[DFT (r2SCAN)] trigonal Pd₂In₃ (space group No. 164), -2% equibiaxial strain in (101̄0): V/N = 20 Å3/atom
[DFT (PBEsol)] orthorhombic HfCuGa₂ (space group No. 63), pressure: 8 GPa: V/N = 15 Å3/atom
[CHGNet 0.3.0 (machine-learned potential)] tetragonal Li₂SrGeSe₄ (space group No. 121), pressure: 1.5 GPa: V/N = 23 Å3/atom
[HISS] Mn2Ir2Co2GaSi (space group P-4m2), +0.75% biaxial strain in the (001) plane: V/N = 13 Å3/atom
[DFT (r2SCAN)] trigonal BaTiRuO₆ (space group No. 162): V/N = 15 Å3/atom
[r2SCAN+D3(BJ)] InGeTe3 (space group R-3), -1.5% biaxial strain in the (0001) plane: V/N = 31 Å3/atom
[WC] rhombohedral Zn₆S₅Te (space group No. 146): V/N = 21 Å3/atom
[vdW-DF-C09] H2MnO2 (space group C2/m), -3% biaxial strain in the (001) plane: V/N = 8 Å3/atom [measured: unstrained H2MnO2 (P-3m1): volume 8.20 Å³/atom (300 K, diffraction)]
[DFT (r2SCAN)] hexagonal Zr₃Sn (space group No. 194): V/N = 22 Å3/atom [measured: Zr3Sn (Pm-3n): volume 22.31 Å³/atom (diffraction)]
[hybrid DFT (HSE06)] tetragonal CsRb₂RhO₄ (space group No. 119): V/N = 21 Å3/atom
[DFT (r2SCAN)] Ni7Sn (space group P-6m2) (remark: doubtful): V/N = 12 Å3/atom
[PET-OMat-S (machine-learned potential)] hexagonal Fe₂GaC (space group No. 187), -3% equibiaxial strain in (101̄0): V/N = 10 Å3/atom
[r2SCAN+D3(BJ)] trigonal ordered Hf₀.₂₅Zr₀.₇₅Se₁.₅Te₀.₅ (space group No. 156), pressure: 1.5 GPa: V/N = 26 Å3/atom
[TM] trigonal Li₂ThBi₂ (space group No. 164), pressure: 3 GPa: V/N = 26 Å3/atom
[LAK] trigonal Ru₂AgCu₅ (space group No. 156), uniaxially strained by +1.5% along [0001]: V/N = 14 Å3/atom
[DFT (PBEsol)] TaOsAgO6 (space group P312), -2% biaxial strain in the (0001) plane: V/N = 12 Å3/atom